TiAl (titanium aluminide) in P-6m2
functional: AM05
frequency of the lowest Γ-point optical mode (negative values denote imaginary frequencies): 185.1 1/cm

HfP2S6 in Fdd2
functional: PET-MAD-S 1.6 (machine-learned potential)
frequency of the lowest Γ-point optical mode (negative values denote imaginary frequencies): 35.32 1/cm

Ga3As2Sb in Imm2, -3% (100) biaxial strain, out-of-plane dimension fixed
functional: MACE-MPA-0+D3(BJ) (machine-learned potential)
frequency of the lowest Γ-point optical mode (negative values denote imaginary frequencies): 60.51 1/cm

CsH2PO3Te in Cm
functional: GGA-PBEsol
frequency of the lowest Γ-point optical mode (negative values denote imaginary frequencies): 65.19 1/cm
direction-averaged optical dielectric constant: 3.314
isotropically averaged refractive index n(λ → ∞): 1.820

MgZn5O6 in Cm
functional: rigid-ion Morse (force field)
frequency of the lowest Γ-point optical mode (negative values denote imaginary frequencies): 80.82 1/cm

ordered Si0.75Sn0.25 in P-4m2, ε_biax = +1.6% in the (001) plane
functional: r²SCAN
frequency of the lowest Γ-point optical mode (negative values denote imaginary frequencies): 108.9 1/cm

hcp yttrium in P6_3/mmc, +1.5% uniaxial strain parallel to [11-20]
functional: GGA-PBEsol
frequency of the lowest Γ-point optical mode (negative values denote imaginary frequencies): 91.21 1/cm

Au4NF in P-43m
functional: PET-MAD-S 1.6 (machine-learned potential)
frequency of the lowest Γ-point optical mode (negative values denote imaginary frequencies): 13.60 1/cm

WHfSi2 in Pmc2_1
functional: SevenNet-0 (machine-learned potential)
frequency of the lowest Γ-point optical mode (negative values denote imaginary frequencies): 75.45 1/cm

YGaO3 in P3m1
functional: MACE-MPA-0+D3(BJ) (machine-learned potential)
frequency of the lowest Γ-point optical mode (negative values denote imaginary frequencies): 103.2 1/cm

HfTa3C4 in Pm-3m, ε_biax = +3% in the (111) plane
functional: r²SCAN
frequency of the lowest Γ-point optical mode (negative values denote imaginary frequencies): 125.2 1/cm

TaWMoS6, atomically thin sheet
functional: r²SCAN
frequency of the lowest Γ-point optical mode (negative values denote imaginary frequencies): 94.81 1/cm

Bi2S3 (bismuth sulfide), atomically thin sheet, biaxial in-plane strain ε = +1%
functional: PET-OMat-S (machine-learned potential)
frequency of the lowest Γ-point optical mode (negative values denote imaginary frequencies): 38.17 1/cm

Sr2NbAuO6 in Fm-3m
functional: MACE-MPA-0 (machine-learned potential)
frequency of the lowest Γ-point optical mode (negative values denote imaginary frequencies): -181.5 1/cm

MnVBi2 in P-3m1
functional: SevenNet-0 (machine-learned potential)
frequency of the lowest Γ-point optical mode (negative values denote imaginary frequencies): 85.84 1/cm

LiH in Fm-3m, +0.8% uniaxial strain along [111]
functional: GGA-PBEsol
frequency of the lowest Γ-point optical mode (negative values denote imaginary frequencies): 620.9 1/cm
direction-averaged optical dielectric constant: 4.700
isotropically averaged refractive index n(λ → ∞): 2.168
extraordinary minus ordinary refractive index: 0.000
observed: unstrained LiH (Fm-3m): refractive index = 1.9847 (at 589.2 nm, 298 K, prism refraction); unstrained LiH (NaCl type, Fm-3m): electronic permittivity = 3.6 (infrared reflectivity oscillator fit)

YTi2CoH6 in Amm2
functional: MACE-MPA-0 (machine-learned potential)
frequency of the lowest Γ-point optical mode (negative values denote imaginary frequencies): 93.08 1/cm

AgIn4 in Ccce
functional: GGA-PBE
frequency of the lowest Γ-point optical mode (negative values denote imaginary frequencies): 23.63 1/cm

BaHF (barium hydride fluoride) in F-43m
functional: GGA-PBEsol
frequency of the lowest Γ-point optical mode (negative values denote imaginary frequencies): 187.5 1/cm
direction-averaged optical dielectric constant: 2.957
isotropically averaged refractive index n(λ → ∞): 1.720
extraordinary minus ordinary refractive index: 0.000

cubic calcium fluoride, +6.75% shear deformation between [001] and [110]
functional: revPBE
frequency of the lowest Γ-point optical mode (negative values denote imaginary frequencies): 173.1 1/cm
direction-averaged optical dielectric constant: 2.221
isotropically averaged refractive index n(λ → ∞): 1.490
observed: unstrained CaF2 (Fm-3m): electronic permittivity = 2.056 (at visible frequencies); unstrained CaF2 (fluorite, Fm-3m): refractive index = 1.41 (infrared window)

ordered Mg0.5Zn0.5Se in R-3m, at 0.5 GPa
functional: PET-MAD-S 1.6 (machine-learned potential)
frequency of the lowest Γ-point optical mode (negative values denote imaginary frequencies): 67.00 1/cm

B20 cobalt monosilicide
functional: GFN1-xTB (tight binding)
frequency of the lowest Γ-point optical mode (negative values denote imaginary frequencies): 165.5 1/cm

alpha-magnesium, +1.5% uniaxial strain parallel to [11-20]
functional: DFT-LDA
frequency of the lowest Γ-point optical mode (negative values denote imaginary frequencies): 130.3 1/cm

cubic lanthanum aluminate, ε_biax = +2% in the (001) plane
functional: PET-MAD-S 1.6 (machine-learned potential)
frequency of the lowest Γ-point optical mode (negative values denote imaginary frequencies): 126.0 1/cm

BaZnNF in P4/nmm
functional: SevenNet-0 (machine-learned potential)
frequency of the lowest Γ-point optical mode (negative values denote imaginary frequencies): 40.67 1/cm

NiSi (nickel monosilicide) in Pmmn, +2.4% strain along the [010] axis, no transverse cell relaxation
functional: GGA-PBEsol
frequency of the lowest Γ-point optical mode (negative values denote imaginary frequencies): 168.7 1/cm

InFe3O6 in R3
functional: PET-OMat-S (machine-learned potential)
frequency of the lowest Γ-point optical mode (negative values denote imaginary frequencies): 137.4 1/cm

Ru3Rh in P-6m2, -0.5% biaxial strain in the (0001) plane
functional: PET-MAD-S 1.6 (machine-learned potential)
frequency of the lowest Γ-point optical mode (negative values denote imaginary frequencies): 116.3 1/cm

hexagonal diamond Si in P63/mmc, +0.5% biaxial strain in the (10-10) plane
functional: PET-OMAD-S (machine-learned potential)
frequency of the lowest Γ-point optical mode (negative values denote imaginary frequencies): 86.02 1/cm

TaMoSe4, sheet
functional: r²SCAN
frequency of the lowest Γ-point optical mode (negative values denote imaginary frequencies): 88.38 1/cm

WSiC2 in P3m1
functional: GGA-PBEsol
frequency of the lowest Γ-point optical mode (negative values denote imaginary frequencies): 146.6 1/cm

CdHgZnS3 in P3m1
functional: GGA-PBE
frequency of the lowest Γ-point optical mode (negative values denote imaginary frequencies): 29.95 1/cm